Within DFT (PBE), wurtzite BeO is found to have a bulk modulus B_0 of 209 GPa. When BeO (P63mc) is measured, the bulk modulus is 220 GPa (room temperature or extrapolated to static limit).
alpha-BaB2O4 was studied in r²SCAN+rVV10, where its bulk modulus B_0 equals 48 GPa. Experiment gives BaB2O4 (phase not stated) a bulk modulus of 60.6 GPa.
Within r²SCAN+rVV10, ThSe2 [#189] is found to have a bulk modulus B_0 of 94 GPa.
Ir2S3 [#60] (ISPIN = 1) was studied in DFT (r2SCAN), where its bulk modulus B_0 equals 191 GPa.
Within DFT (r2SCAN), Ta2CuBe3 [#166] is found to have a bulk modulus B_0 of 180 GPa.
VWPt2 [#25] was studied in DFT (r2SCAN), where its bulk modulus B_0 equals 291 GPa.
Within DFT (r2SCAN), HgWO4 [#15] is found to have a bulk modulus B_0 of 80 GPa. Measurements on it find a bulk modulus of 72.7 GPa (powder, high-pressure X-ray diffraction to 16 GPa).
Within DFT (r2SCAN), NiHfS2 [Pnma] is found to have a bulk modulus B_0 of 111 GPa.